PET-OMAD-S (machine-learned potential) predicts that rocksalt AlN (+1.6% uniaxial strain along [111]) has a mean atomic volume of 8.4 Å³/atom. Experiment gives unstrained AlN (P63mc) a volume of 10.43 Å³/atom (diffraction).

rVV10 gives CN₂OS₂ [P2₁2₁2₁, #19] (at 2 GPa) a mean atomic volume of 15.4 Å³/atom.

DFT-r2SCAN gives Ca₂OTe [P4/nmm, #129] a mean atomic volume of 22.9 Å³/atom.

DFT-HSE06 gives WNi₆Zn [P4/mmm, #123] a mean atomic volume of 11.3 Å³/atom.

MACE-MPA-0 (machine-learned potential) gives NbCu₅ [Cmmm, #65] a mean atomic volume of 13.1 Å³/atom.

DFT-HSE06 gives AgTaCl₆ [R3̄, #148] (+0.75% biaxial strain in the (0001) plane) a mean atomic volume of 27.1 Å³/atom.

MACE-MPA-0 (machine-learned potential) gives CaIn₃ [Pm3̄m, #221] a mean atomic volume of 26.5 Å³/atom.

rVV10 predicts that AsOF [P1̄, #2] has a mean atomic volume of 15.5 Å³/atom.

DFT (LDA) gives YZr₂N₃ [P3̄m1, #164] a mean atomic volume of 12.3 Å³/atom.

DFT-PBEsol predicts that KLaHf₂O₆ [C2/m, #12] has a mean atomic volume of 18.5 Å³/atom.

PET-OMAD-S (machine-learned potential) gives Au₂Al₂Se₃Te [C2, #5] (at 2 GPa) (remark: doubtful: it relaxed to a cell whose proportions differ from the given one's by over 8%) a mean atomic volume of 23.0 Å³/atom.

HISS gives VPd₇ [I4/mmm, #139] (+2% uniaxial strain along [110]) a mean atomic volume of 14.6 Å³/atom.

MS-B86bl predicts that BaPtGaSn₂ [I4mm, #107] has a mean atomic volume of 25.2 Å³/atom.

PET-MAD-S 1.6 (machine-learned potential) gives Rb₂AcYS₄ [P2/m, #10] a mean atomic volume of 30.0 Å³/atom.

rVV10 gives WMo₂S₅Te [P3m1, #156] (-0.5% biaxial strain in the (0001) plane) a mean atomic volume of 19.5 Å³/atom.

optB88-vdW gives Ba₄H₄At₃I [I4mm, #107] a mean atomic volume of 30.9 Å³/atom.